AuCd-type NbPt / PET-OMAD-S (machine-learned potential) / average volume per atom: 15.9 Å^3/atom
monoclinic MnIrO$_{4}$ in No. 4 / LDA / average DOS within approximately ±0.4 eV of the Fermi level: 0.547 states/eV per atom / spin polarisation near the Fermi level: 19.34 % / max. atomic spin moment m$_{s}$: 2.626 Bohr magnetons
perovskite-type CeRh$_{3}$B / PBEsol / average volume per atom: 14.6 Å^3/atom [measured: volume = 14.56 Å³/atom (diffraction)]
HfZr3Ti3Al in P3m1 / r2SCAN / enthalpy of formation: -0.06 eV/atom
MgZnSSe in Pm / PET-MAD-S 1.6+D3(BJ) (machine-learned potential) / average volume per atom: 22.3 Å^3/atom
trigonal ZrMo$_{2}$S$_{8}$ in No. 164 / TASK / m$_{e}$*: 0.64 mₑ
RbAgSiF6 in P312 / SevenNet-0+D3(BJ) (machine-learned potential) / G$_{VRH}$: 5.86 GPa / Young's modulus (Voigt–Reuss–Hill average): 16.20 GPa / elastic stiffness c11: 48.76 GPa / elastic stiffness c12: 42.48 GPa / elastic stiffness c13: 14.41 GPa / elastic stiffness c33: 17.56 GPa
cubic PdCo$_{4}$Ag in No. 216 / r2SCAN / average volume per atom: 12.8 Å^3/atom